DFT results

InGa4N5 (Cm), at 6 GPa
functional: r2SCAN+rVV10
mean electron effective mass: 0.15 m_e

Zn5HgSe3Te3 (P3m1), under an applied pressure of 1 GPa
functional: HSE12
theoretical smallest direct gap: 1.565 eV
median energy of the optical transitions: 5.879 eV

CdCu4S5 (I-4)
functional: HSE06
remark: doubtful: it includes the strain energy of another functional's geometry
formation energy: -0.16 eV/atom

LiS (P63/mmc)
functional: PBEsol
bulk modulus: 39 GPa

InGaCuO4 (R3m)
functional: LDA
net magnetic moment: 0.15 μB/atom

cubic perovskite LaCuO3, under an applied pressure of 16 GPa
functional: HSE06
volume: 10.5 Å³/atom
lab value: LaCuO3 (P4/mmm) at ambient pressure: volume 11.59 Å³/atom (diffraction)

MgCePd2P2 (P-3m1)
functional: r²SCAN
remark: doubtful: the gap is so narrow that the bands may be crossed or inverted
theoretical smallest direct gap: 0.172 eV

Ru6CoNi3 (P4mm)
functional: PET-OMat-S (machine-learned potential)
volume: 12.6 Å³/atom

NiPtSi4 (P21212)
functional: PBEsol
density of states within about 0.4 eV of the Fermi level: 0.343 states/eV per atom
shear modulus (Hill average): 65.57 GPa
Young's modulus (Hill average): 172.7 GPa
Poisson's ratio (Hill average): 0.317
longitudinal speed of sound in a polycrystal: 5.941 km/s
transverse speed of sound in a polycrystal: 3.076 km/s

Na2InAlTe4 (I-4)
functional: r²SCAN
mean electron effective mass: 0.27 m_e

Hf2FeNi9 (P4/mmm)
functional: HISS
density of states within about 0.4 eV of the Fermi level: 0.187 states/eV per atom
spin polarisation near the Fermi level: -7.85 %
largest spin moment on one atom: 3.652 μB

D019 Fe3Ga, ↑↑ spin arrangement
functional: HSE06
density of states within about 0.2 eV of the Fermi level: 0.367 states/eV per atom
spin polarisation near the Fermi level: -42.70 %
largest spin moment on one atom: 2.853 μB
lab value: Fe3Ga (Fm-3m): ordered moment 2.18 μB (for Fe, 298 K, site D)

Pb4CdS4Te (I4/m)
functional: revTPSS
mean electron effective mass: 0.23 m_e

CaAuZn2Ge (I4mm)
functional: vdW-DF-cx
formation energy: -0.47 eV/atom

SrMn2N3 (Cmcm), -2.25% (010) biaxial strain
functional: r²SCAN
volume: 13.5 Å³/atom

FeMg6Ge2 (P-62m), -3% (11-20) biaxial strain
functional: r²SCAN
volume: 17.9 Å³/atom

TaNb3Pt8 (Immm)
functional: PBEsol
formation energy: -0.70 eV/atom

In3AsSb2 (Cm), +0.8% uniaxial strain along [010]
functional: PBEsol
density of states within about 0.2 eV of the Fermi level: 0.402 states/eV per atom

CoNiZnO4 (Imma), under an applied pressure of 5 GPa
functional: PBEsol
net magnetic moment: 0.14 μB/atom

BaSnCl4 (P4/mmm)
functional: GAM
volume: 31.7 Å³/atom

CuSbTe3 (Cmc21)
functional: MACE-MPA-0 (machine-learned potential)
formation energy: -0.08 eV/atom

ScBiS3 (P-1), ordering with P-1 symmetry, 75% of pairs unlike
functional: PBEsol
energy relative to the P21/m order: 38.26 meV/atom

HfSnS2Te2 (Imma), biaxially strained by +2.4% in the (001) plane, cell otherwise fixed
functional: PET-MAD-S 1.6 (machine-learned potential)
energy relative to the unstrained cell: 8.045 meV/atom
mean in-plane stress, positive in tension: 1.842 GPa

GeSb4Se7 (P-3m1), uniaxial strain ε = +1.5% along [1-100]
functional: r2SCAN+rVV10
mean transverse strain: -0.464 %

MgAgZn2Te4 (Ama2)
functional: PBEsol
remark: without LO-TO splitting
highest zone-center phonon frequency: 250 cm-1

Zn6NSbBi2 (Fm-3m)
functional: LDA
remark: doubtful
density of states within about 0.2 eV of the Fermi level: 0.476 states/eV per atom

Li2CaAg2P2 (R-3m), -1.6% (10-10) biaxial strain
functional: r²SCAN
density of states within about 0.2 eV of the Fermi level: 0.073 states/eV per atom
energy relative to the unstrained cell: 3.401 meV/atom
mean in-plane stress, positive in tension: -1.845 GPa

A15 V3Al, +1.5% (001) biaxial strain
functional: BEEF-vdW
volume: 14.0 Å³/atom

CeRu2BP (Cmcm)
functional: r²SCAN
volume: 15.4 Å³/atom

Cu2CoGaSe4 (Fmm2), up-up-down spin configuration
functional: PBEsol
density of states within about 0.4 eV of the Fermi level: 0.544 states/eV per atom
spin polarisation near the Fermi level: -0.81 %
largest spin moment on one atom: 1.818 μB
energy relative to the parallel start: 0.108 meV per Co atom

HgSiSe (P3m1), under an applied pressure of 1 GPa
functional: PBEsol
lattice constant a: 3.665 Å
lattice constant c: 5.439 Å
density: 8.076 g/cm³
mean distance to the nearest neighbour: 2.622 Å
shortest distance from Se to its first shell of neighbours: 2.541 Å
longest distance from Se to its first shell of neighbours: 2.541 Å

Zr4N3 (Cmmm), -2.4% (001) biaxial strain
functional: PET-OMAD-S (machine-learned potential)
energy relative to the unstrained cell: 17.68 meV/atom
mean in-plane stress, positive in tension: -9.061 GPa